EuHfZr2N4 (R-3m)
functional: DFT (r2SCAN)
volume: 12.8 Å³/atom

Sn$_4$Ni$_3$ (C2/m)
functional: DFT (r2SCAN)
volume: 17.7 Å³/atom
experimental value: volume = 17.86 Å³/atom (diffraction)

VPbKO$_4$ (Ama2)
functional: DFT (r2SCAN)
volume: 17.1 Å³/atom

In$_2$Ra$_3$O$_5$Cl$_2$ (I4/mmm)
functional: DFT (r2SCAN)
volume: 19.9 Å³/atom

Al$_2$Au$_2$Sr (P4/nmm)
functional: DFT (r2SCAN)
volume: 21.2 Å³/atom

LaRhTe (Pnma)
functional: DFT (r2SCAN)
volume: 24.9 Å³/atom

FeAuC$_2$O$_6$ (P$\bar{1}$)
functional: r2SCANh
volume: 11.8 Å³/atom

NaAlF4 (Cmcm)
functional: DFT (r2SCAN)
volume: 11.8 Å³/atom
experimental value: volume = 11.86 Å³/atom (293 K, diffraction)

KNaCr2O4 (R-3m)
functional: r2SCAN+U
volume: 11.1 Å³/atom

Os$_3$YP$_2$ (P6/mmm)
functional: DFT (r2SCAN)
volume: 15.8 Å³/atom

manganese orthotellurate (Mn$_3$TeO$_6$) (R$\bar{3}$)
functional: r2SCAN+rVV10
volume: 11.9 Å³/atom
experimental value: volume = 12.11 Å³/atom (293 K, diffraction)

Y2Co17C (C2/m)
functional: DFT (r2SCAN)
volume: 12.2 Å³/atom

CuTbGe (P6$_3$/mmc), without spin polarization
functional: DFT (r2SCAN)
volume: 19.1 Å³/atom

CrN (Pm-3m)
functional: DFT-PBE
volume: 9.3 Å³/atom
experimental value: CrN (Fm-3m): volume = 8.92 Å³/atom (diffraction)

PdLaKO$_3$ (C2/m)
functional: DFT-PBE
volume: 16.6 Å³/atom
experimental value: volume = 15.97 Å³/atom (294 K, diffraction)

La$_4$CaSi$_3$O$_{13}$ (P6$_3$)
functional: DFT (r2SCAN)
volume: 13.7 Å³/atom